DFT results

crystal	symmetry	system	functional	remark	result	measured
NaSnGaF6	P312	neutral interstitial copper atom, 27-atom host supercell	DD-RSH-CAM	-	calculated largest Eg near the Fermi energy 5.782 eV; calculated occupied-unoccupied gap 5.782 eV; total magnetization of the cell 1 μB; max. atomic spin moment ms 0.834 μB	-
ordered BeHg0.5Zn1.5Te3	Cm	sulfur on the tellurium site (site 6 of 6), substituted fraction x = 1/18	DD-RSH-CAM	-	calculated largest Eg near the Fermi energy 2.044 eV; calculated occupied-unoccupied gap 2.044 eV	-
ZnIrF6	R-3	neutral interstitial copper atom, 32-atom host supercell	SOGGA	-	calculated largest Eg near the Fermi energy 1.842 eV; calculated occupied-unoccupied gap 0.000 eV	-
Cs3GaF6	R-3	sulfur on the fluorine site, substituted fraction x = 1/24	r2SCAN+rVV10	-	calculated largest Eg near the Fermi energy 3.594 eV; calculated occupied-unoccupied gap 1.069 eV	-
chalcopyrite silver thiogallate	-	sodium on the gallium site, substituted fraction x = 1/10	HSE06	-	calculated largest Eg near the Fermi energy 2.131 eV; calculated occupied-unoccupied gap 0.000 eV	undoped AgGaS2 (chalcopyrite, I-42d): band gap 2.76 eV
K2Li2HfSe4	C2/m	-	HSE06	-	calculated largest Eg near the Fermi energy 1.869 eV; calculated occupied-unoccupied gap 1.869 eV	-
InAl3P4	R3m	neutral In-on-P antisite (site 1 of 4), 32-atom cell	HISS	-	calculated largest Eg near the Fermi energy 0.292 eV; calculated occupied-unoccupied gap 0.000 eV	-
bismuth tantalate	Pnc2	neutral bismuth on the tantalum site, 24-atom host supercell	HISS	-	calculated largest Eg near the Fermi energy 2.797 eV; calculated occupied-unoccupied gap 2.797 eV	undoped BiTaO4 (P-1): band gap 2.77 eV (powder, UV-visible diffuse reflectance)
ordered In0.2Ga0.8P0.8As0.2	R3m	neutral phosphorus on the gallium site (site 4 of 4), 30-atom host supercell	r2SCAN+D4	-	calculated largest Eg near the Fermi energy 0.339 eV; calculated occupied-unoccupied gap 0.339 eV	-
zinc peroxide	Pa-3	-	DD-r2SCANH	-	calculated largest Eg near the Fermi energy 5.786 eV; calculated occupied-unoccupied gap 5.786 eV	ZnO2 (Pa-3): band gap 4.5 eV (nanostructure, optical measurement)
MgZrIrIn	F-43m	-	LDA	-	calculated largest Eg near the Fermi energy 0.679 eV; calculated occupied-unoccupied gap 0.679 eV	-
CdZnGeO4	Cmcm	Cu substituting for Cd, 1 in 4	DD-RSH-CAM	-	calculated largest Eg near the Fermi energy 4.834 eV; calculated occupied-unoccupied gap 4.834 eV; total magnetization of the cell 1 μB; max. atomic spin moment ms 0.909 μB	-
GeClBr	Pmn21	gold on the germanium site, substituted fraction x = 1/8	rev-vdW-DF2	-	calculated largest Eg near the Fermi energy 1.977 eV; calculated occupied-unoccupied gap 0.000 eV	-
TaMoSe4	-	Sb substituting for Se (next to 3 Ta) in a sheet, 1 in 24	HSE06	-	calculated largest Eg near the Fermi energy 0.907 eV; calculated occupied-unoccupied gap 0.000 eV	-
ordered MoS1.5Te0.5	Pmc21	neutral missing sulfur atom (site 3 of 3), 24-atom host supercell	DD-RSH-CAM	-	calculated largest Eg near the Fermi energy 0.612 eV; calculated occupied-unoccupied gap 0.612 eV	-
barium metasilicate	P212121	chromium on the silicon site, substituted fraction x = 1/8	r2SCAN+rVV10	-	calculated largest Eg near the Fermi energy 1.941 eV; calculated occupied-unoccupied gap 1.941 eV	-
MgZn5S3Se3	Cm	P substituting for S (next to 2 Mg and 2 Zn), 16.7% P	HSE06	-	calculated largest Eg near the Fermi energy 2.574 eV; calculated occupied-unoccupied gap 0.000 eV	-
Ba2Zn2PAsO	Cm	copper on the zinc site (site 2 of 2), substituted fraction x = 1/8	r2SCAN	-	calculated largest Eg near the Fermi energy 0.871 eV; calculated occupied-unoccupied gap 0.000 eV	-
Cd3AsCl2Br	Pm	neutral missing chlorine atom (2-fold site), 28-atom host supercell	HISS	doubtful	calculated largest Eg near the Fermi energy 1.065 eV	-
In2S3	P-1	-	HSE06	-	calculated largest Eg near the Fermi energy 2.226 eV; calculated occupied-unoccupied gap 2.226 eV	In2S3 (β, I41/amd): band gap 2.0 eV
ZnGePAs	I212121	selenium on the phosphorus site, substituted fraction x = 1/8	PBEsol	-	calculated largest Eg near the Fermi energy 0.473 eV; calculated occupied-unoccupied gap 0.000 eV	-
ordered ZnSnP0.5As1.5	C2	-	HSE06	-	calculated largest Eg near the Fermi energy 0.945 eV; calculated occupied-unoccupied gap 0.945 eV	-
Na2LaTlI6	R3	-	B1WC	-	calculated largest Eg near the Fermi energy 4.056 eV; calculated occupied-unoccupied gap 4.056 eV	-
wurtzite zinc sulphide	-	tungsten on the zinc site, substituted fraction x = 1/18	TPSSh	-	calculated largest Eg near the Fermi energy 2.229 eV; calculated occupied-unoccupied gap 0.746 eV	undoped ZnS (2H, P63mc): band gap 3.91 eV (2 K, gap at Gamma)